First-principles data

- MgRuIn2 (Cmcm), (110) surface, 9.7 Å film: rev-vdW-DF2 theoretical band gap 0.00 eV
- AlMg$_{2}$NaSe$_{2}$S$_{2}$ (Fmm2, no. 42): hybrid DFT (HSE06) volume 24.4 Å³/atom
- MgCdZn2Te4 (R3m): DFT (r2SCAN) lattice constant a 4.455 Å, lattice constant c 43.98 Å
- pyrite-type SiN$_{2}$, substitutional vanadium on the Si site, 1/16 substitution: mBEEF substitution energy 2.51 eV
- argutite (GeO$_{2}$), substitutional Se on the Ge site, 6.25% Se doping: GLLB-SC theoretical widest gap near the Fermi level 2.832 eV, theoretical gap between filled and empty levels 2.832 eV; vs lab value: undoped GeO2 (rutile, P42/mnm): band gap 4.68 eV (10 K, optical absorption)
- V$_{3}$Te$_{2}$ (I4/mmm, no. 139): MS-PBEl density of states within about 0.2 eV of the Fermi level 0.740 states/eV per atom
- 2H-BaNiO3 (P63/mmc, #194), cesium replacing barium (CsBa), 1 in 6: DFT (r2SCAN) lattice constant a 5.716 Å, lattice constant c 4.794 Å, mean distance from the doped site to its 12 nearest neighbours 3.017 Å, change in volume per atom 2.688 %
- Rb2KAg3Sb2 (R-3m), neutral Rb-on-K antisite, 32-atom cell: DFT (r2SCAN) theoretical widest gap near the Fermi level 1.556 eV, theoretical gap between filled and empty levels 1.556 eV
- Na$_{3}$SbCo$_{2}$O$_{6}$ (C2/m, no. 12), (010)-oriented surface, 4.5 Å thick film: DFT (r2SCAN) largest spin moment on one atom 2.472 μB
- AuGeP$_{2}$ (I$\bar{4}$2d, no. 122), (110)-oriented surface, 9.8 Å thick film: TASK density of states within about 0.2 eV of the Fermi level 0.256 states/eV per atom
- VMnYSi$_{2}$ (I$\bar{4}$m2, no. 119), (100)-oriented surface, 7.6 Å thick film: DFT-PBEsol (remark: doubtful) surface energy 2.23 J/m2
- Ga$_{2}$Mn$_{2}$Ge (P$\bar{3}$m1, no. 164), (10$\bar{1}$0)-oriented surface, 10.6 Å thick film: DFT-PBEsol net moment 0.88 μB/atom
- MnTiSb (Pnma, no. 62), (010)-oriented surface, 3.8 Å thick film: MACE-MPA-0 (machine-learned potential) surface energy 1.06 J/m2
- ordered GeS$_{0.25}$Se$_{0.75}$, substitutional Te on the Se site (site 1 of 2) in a sheet, 8.33% Te doping: WC electron affinity 3.42 eV
- Sc$_{3}$Mg$_{5}$ (I4/mmm, no. 139), (100)-oriented surface, 7.5 Å thick film: DFT (r2SCAN) work function 3.85 eV
- Sc4C3 (I-43d), Ti substituting for Sc, 1 in 32: DFT (r2SCAN) substitution energy 0.52 eV